First-principles data

| Crystal | Symmetry | Case | Functional | Remark | Result | measured |
|---|---|---|---|---|---|---|
| Cu4NiAg | Amm2, #38 | - | PBEsol+DMFT | - | largest local d moment surviving at long times in the paramagnet 0.132 μB; largest instantaneous d-electron local moment 0.955 μB; quasiparticle mass enhancement factor m*/mb 1.290 | - |
| B2 MgLi | Pm-3m | - | PBEsol | - | heat of formation -0.07 eV/atom | - |
| In2SbAs | P4/mmm, #123 | periodic 1/1 multilayer | OFR2 | - | DOS near EF (about ±0.4 eV) 0.549 states/eV per atom | - |
| Ca2Pb2AsP | P4mm, #99 | - | PBEsol | - | heat of formation -0.65 eV/atom | - |
| USbAsO6 | Cm, #8 | periodic 1/1 multilayer | vdW-DF-cx | doubtful: it includes the strain energy of another functional's geometry | heat of formation -2.15 eV/atom | - |
| TaZn2Tl | P4/mmm, #123 | - | SevenNet-l3i5 (machine-learned potential) | - | elastic stiffness c44 41.04 GPa; highest zone-center phonon frequency of the computed cell 192.1 1/cm; polycrystalline Poisson's ratio ν (Hill average) 0.430; polycrystalline longitudinal sound velocity 3.051 km/s; transverse sound velocity vt of the polycrystalline aggregate 1.069 km/s; Debye temperature from elastic wave velocities 139.2 K | - |
| Hf3N | R-3c | - | SevenNet-l3i5 (machine-learned potential) | - | modulus of rigidity (Hill average) 48.47 GPa; Young's modulus (Voigt–Reuss–Hill average) 130.0 GPa; elastic stiffness c11 193.6 GPa; elastic stiffness c12 95.63 GPa; elastic stiffness c13 108.4 GPa; elastic stiffness c33 220.5 GPa | - |
| chalcopyrite MgGeSb2 | - | - | SG4 | - | me* 0.04 m_0 | - |
| Mo2W2Ir2PtAg | Pmm2 | 1 + 1 superlattice | SevenNet-0 (machine-learned potential) | - | modulus of rigidity (Hill average) 58.08 GPa; Young's modulus (Voigt–Reuss–Hill average) 164.1 GPa; highest zone-center phonon frequency of the computed cell 184.7 1/cm; polycrystalline Poisson's ratio ν (Hill average) 0.413; polycrystalline longitudinal sound velocity 4.852 km/s; transverse sound velocity vt of the polycrystalline aggregate 1.869 km/s | - |
| TaNbAsP | Pm | 2 + 2 superlattice | r2SCAN | - | mass density 9.466 g/cm3; nearest-neighbor distance averaged over all atoms 2.551 Å; cell length a 6.787 Å; lattice parameter b 3.387 Å; cell parameter along the c axis 12.07 Å; conventional unit-cell parameter β 106.2 degrees | - |
| chalcopyrite ZnSnAs2 | - | - | r2SCAN | - | volume per atom 25.3 Å^3/atom | volume 25.04 Å³/atom (diffraction) |
| CaCe3Se4 | Cmmm, #65 | - | r2SCAN | - | magnetization M 0.42 μB per atom | - |
| CuAl2Ru2 | P4/m, #83 | periodic 1/1 multilayer | PET-OMAD-S (machine-learned potential) | - | volume per atom 13.0 Å^3/atom | - |
| antiperovskite Lu3AlC | - | - | PBEsol | - | heat of formation -0.48 eV/atom | - |
| NiO | P4_2/mmc, #131 | - | MACE-MPA-0 (machine-learned potential) | - | elastic stiffness c44 19.31 GPa; polycrystalline Poisson's ratio ν (Hill average) 0.351; polycrystalline longitudinal sound velocity 4.580 km/s; transverse sound velocity vt of the polycrystalline aggregate 2.192 km/s; Debye temperature from elastic wave velocities 330.0 K | NiO (Fm-3m): longitudinal speed of sound 6.6 km/s (293 K), transverse speed of sound 3.65 km/s (298 K); NiO (NaCl type, Fm-3m): Debye temperature 578 K (from elastic constants); NiO (R-3m): Poisson's ratio 0.28 (single crystal, 298 K, Voigt-Reuss-Hill average of measured pseudocubic elastic constants) |
| ZrV2C | Cmcm, #63 | - | r2SCAN | - | DOS near EF (about ±0.4 eV) 0.740 states/eV per atom | - |
| CoPdMn2 | R-3m, #166 | - | BEEF-vdW | - | heat of formation 0.06 eV/atom | - |
| MnCo2Al2Ga2 | P4mm, #99 | periodic 1/1 multilayer | PBEsol | - | volume per atom 12.9 Å^3/atom | - |
| W2Pd4CdAu | R-3m, #166 | periodic 2/2 multilayer | PBEsol | - | volume per atom 15.5 Å^3/atom | - |
| Ti2MoCo | P4/mmm, #123 | - | HSE06 | - | magnetization M 0.08 μB per atom | - |
| Ca2AgO3 | C2/m, #12 | - | r2SCAN | - | average distance from Ag to its 4 nearest neighbors 2.244 Å | - |
| Re2AlGaSi2 | P4mm, #99 | periodic 1/1 multilayer | SCAN | doubtful: it includes the strain energy of another functional's geometry | heat of formation -0.43 eV/atom | - |
| SrPtSnSiGe | P4mm | 1 + 1 superlattice | PET-OMAD-S (machine-learned potential) | - | bulk modulus B0 81 GPa | - |
| rock-salt ZrC | - | - | r2SCAN | - | polycrystalline Poisson's ratio ν (Hill average) 0.202; polycrystalline longitudinal sound velocity 8.372 km/s; transverse sound velocity vt of the polycrystalline aggregate 5.116 km/s; Debye temperature from elastic wave velocities 714.0 K | Poisson's ratio 0.19 (298 K), longitudinal speed of sound 8.24 km/s (298 K), Debye temperature 700 K (from elastic constants, per gram-atom of alloy) |